First-principles data

## NaRuFeP2 (I-4m2)
GGA-PBEsol results
volume: 14.3 Å3/atom

## Cd3ZnS3Te (P3m1), uniaxial strain ∥ [11-20]: -2%
N12 results
volume: 25.4 Å3/atom

## SrSn2 (C2/m)
HSE06 results
calculated bandgap: 0.00 eV

## Ta2Ge (I4/mmm), using the Ta2Sn cell parameters
PET-OMat-S (machine-learned potential) results
G_Hill: 58.15 GPa
modulus of elasticity (Hill average): 148.6 GPa
c11: 187.9 GPa
c12: 93.90 GPa
c13: 59.55 GPa
c33: 200.7 GPa

## La2RhPdB2N2 (P-4m2)
TM results
heat of formation: -1.11 eV per atom

## Ta5WTi4 (P4/mmm), pressurized to 3 GPa
HISS results
N(E) within ~0.2 eV of E_F: 1.388 states/eV per atom

## Y2Co5Sb2 (P4/mmm)
HSEsol results
total magnetic moment per atom: 0.77 μ_B/atom

## Tl4CdHgSe4 (P2/m)
GGA-PBEsol results
volume: 28.8 Å3/atom

## Pb4SnS3Se2 (I4/mmm), (110) biaxial strain, ε_∥ = +3.6%, ε_⊥ = 0
r²SCAN results
average nearest-neighbor distance: 2.951 angstrom
d_min(Sn–first shell): 3.012 angstrom
distance from Sn to its farthest first-shell neighbor: 3.127 angstrom

## InZrN2 (Imma)
r²SCAN results
volume: 12.6 Å3/atom

## PdSiTe (Pca21)
GGA-PBEsol results
volume: 19.6 Å3/atom

## double perovskite Ba2CdReO6
AM05 results
total magnetic moment per atom: 0.10 μ_B/atom
expt.: Ba2CdReO6 (I4/m): saturation moment per atom = 0.021 μB (polycrystal, 2 K, magnetometry at 7 T)

## YCo2B2 (I4/mmm)
GGA-PBEsol results
theoretical density: 6.641 g/cc
average nearest-neighbor distance: 2.157 angstrom
unit-cell parameter a: 3.511 angstrom
cell length c: 9.267 angstrom
average nearest-neighbor distance at the 5-coordinate B site: 2.144 angstrom
expt.: a = 3.563, c = 9.33 Å (diffraction)

## Ga2Si2S7 (C2/m)
GW (G0W0@HSE06) results
calculated bandgap: 2.66 eV

## NbMoTe4, two-dimensional (2D) nanosheet
LDA results
N(E) within ~0.2 eV of E_F: 0.789 states/eV per atom

## Zr2TiV6Mn3 (Immm)
r²SCAN results
unit-cell parameter a: 4.274 angstrom
b-axis length: 8.841 angstrom
cell length c: 9.008 angstrom
theoretical density: 6.837 g/cc
average nearest-neighbor distance: 2.524 angstrom
d_min(V–first shell): 2.440 angstrom